First-principles data

* BaMgAl3 (space group I-4m2), +1% uniaxial strain along [100]: DFT-PBEsol (remark: without LO-TO splitting) highest optical phonon frequency at Γ 322 cm-1
* BaAuSi3 (space group I4mm): MACE-MPA-0 (machine-learned potential) (remark: without LO-TO splitting) highest optical phonon frequency at Γ 291 cm-1
* BaNiGa (space group P6_3/mmc, no. 194): DFT-PBEsol (remark: without LO-TO splitting) highest optical phonon frequency at Γ 208 cm-1
* SiC (space group P3m1, no. 156), (11-20) biaxial strain, ε = +1.5%: HSEsol (remark: without LO-TO splitting) highest optical phonon frequency at Γ 934 cm-1; vs lab value: unstrained SiC (3C (zinc blende), F-43m): highest zone-centre phonon 797.5 cm⁻¹ (292 K, FTIR reflectance)
* SC16 GaAs, (111) plane strained biaxially by +2.25%, remaining dimensions unchanged: CHGNet 0.3.0+D3(BJ) (machine-learned potential) (remark: without LO-TO splitting) highest optical phonon frequency at Γ 171 cm-1; vs lab value: unstrained GaAs (F-43m): highest zone-centre phonon 268.2 cm⁻¹ (far-infrared ellipsometry)
* Ga4BAs4Sb (space group R3m): SevenNet-0 (machine-learned potential) (remark: without LO-TO splitting) highest optical phonon frequency at Γ 520 cm-1
* w-BN: rVV10 (remark: without LO-TO splitting) highest optical phonon frequency at Γ 1111 cm-1; vs lab value: BN (hexagonal, AA' stacking, P63/mmc): highest zone-centre phonon 1367 cm⁻¹ (infrared spectroscopy)
* In2BiSbTe4 (space group P2/m): PET-OMAD-S (machine-learned potential) (remark: without LO-TO splitting) highest optical phonon frequency at Γ 122 cm-1
* KAgC2 (space group P4/mmm, no. 123), (110) biaxial strain, ε = -1.5%: PET-OMat-S (machine-learned potential) (remark: without LO-TO splitting) highest optical phonon frequency at Γ 2007 cm-1; vs lab value: unstrained KAgC2 (P4/mmm): highest zone-centre phonon 1963 cm⁻¹ (Raman)
* MnCo2Al (space group Fm-3m, no. 225), (001) plane strained biaxially by +1.6%, remaining dimensions unchanged: DFT-HSE06 (remark: doubtful; without LO-TO splitting) highest optical phonon frequency at Γ 277 cm-1
* HfTiIn (space group P4/nmm, no. 129), keeping the HfZrIn lattice: DFT-HSE06 (remark: without LO-TO splitting) highest optical phonon frequency at Γ 174 cm-1
* ZrNbMo4 (space group P-3m1, no. 164), keeping the WNbMo4 lattice: DFT-r2SCAN (remark: without LO-TO splitting) highest optical phonon frequency at Γ 291 cm-1
* Li2VI3F (space group Immm): PET-OMat-S (machine-learned potential) (remark: without LO-TO splitting) highest optical phonon frequency at Γ 469 cm-1
* Y2ScRh3Ni3In3 (space group Imm2, no. 44), (010) biaxial strain, ε = +0.5%: DFT-r2SCAN (remark: without LO-TO splitting) highest optical phonon frequency at Γ 232 cm-1
* TiNb2N3 (space group Cm, no. 8): PET-OMAD-S (machine-learned potential) (remark: without LO-TO splitting) highest optical phonon frequency at Γ 601 cm-1
* ScMg2 (space group Cmcm, no. 63): DFT-PBEsol (remark: without LO-TO splitting) highest optical phonon frequency at Γ 259 cm-1
* NaMgBiO4 (space group I-4, no. 82), at 20 GPa: DFT-HSE06 (remark: without LO-TO splitting) highest optical phonon frequency at Γ 694 cm-1
* ScCdNi4 (space group F-43m), -2% uniaxial strain along [001]: MACE-MPA-0 (machine-learned potential) (remark: without LO-TO splitting) highest optical phonon frequency at Γ 283 cm-1
* ScInAlN3 (space group P3m1, no. 156): DFT-PBEsol (remark: without LO-TO splitting) highest optical phonon frequency at Γ 664 cm-1
* ordered In0.6Ga0.4As0.8Sb0.2 (space group R3m, no. 160), at 4.5 GPa: DFT-r2SCAN (remark: without LO-TO splitting) highest optical phonon frequency at Γ 270 cm-1
* AlBP2 (space group R3m), +1% uniaxial strain along [0001]: DFT-PBEsol (remark: without LO-TO splitting) highest optical phonon frequency at Γ 696 cm-1
* In2BaCl2Br2 (space group C2/m, no. 12), keeping the In2PbCl2Br2 lattice: r2SCAN+rVV10 (remark: doubtful: it relaxed to a cell whose proportions differ from the given one's by over 8%; without LO-TO splitting) highest optical phonon frequency at Γ 194 cm-1
* B31 NiSi, uniaxially strained by +2% along [100], zero transverse strain: SevenNet-l3i5 (machine-learned potential) (remark: without LO-TO splitting) highest optical phonon frequency at Γ 343 cm-1; vs lab value: NiSi (Pnma): highest zone-centre phonon 398 cm⁻¹ (film, Raman scattering at room temperature)
* TeS2 (space group C2, no. 5), +4.5% [001]/[010] shear strain: r2SCAN+D3(BJ) (remark: doubtful: it relaxed to a cell whose proportions differ from the given one's by over 8%; without LO-TO splitting) highest optical phonon frequency at Γ 417 cm-1
* MgGa (space group P-6m2, no. 187): DFT-PBEsol (remark: without LO-TO splitting) highest optical phonon frequency at Γ 264 cm-1
* Ca3N2 (space group P-3m1, no. 164), (10-10) plane strained biaxially by +2.4%, remaining dimensions unchanged: DFT-PBEsol (remark: without LO-TO splitting) highest optical phonon frequency at Γ 397 cm-1
* B5PAsSb3 (space group R3m): DFT-HSE06 (remark: without LO-TO splitting) highest optical phonon frequency at Γ 772 cm-1
* Ta2AlCo5 (space group C222, no. 21), uniaxial [100] strain of -1.2%: DFT-PBEsol (remark: without LO-TO splitting) highest optical phonon frequency at Γ 388 cm-1
* NaHgSbSe4 (space group I-4, no. 82), keeping the NaHgSbS4 lattice: MACE-MPA-0 (machine-learned potential) (remark: without LO-TO splitting) highest optical phonon frequency at Γ 240 cm-1
* CrGa2O4 (space group P-3m1, no. 164): rVV10 (remark: without LO-TO splitting) highest optical phonon frequency at Γ 541 cm-1
* VPd3 (space group Pm-3m, no. 221), (111) biaxial strain, ε = +1.6%: DFT-r2SCAN (remark: not the ground state; without LO-TO splitting) highest optical phonon frequency at Γ 206 cm-1
* Hf4InAl (space group P-6m2): DFT-HSE06 (remark: without LO-TO splitting) highest optical phonon frequency at Γ 273 cm-1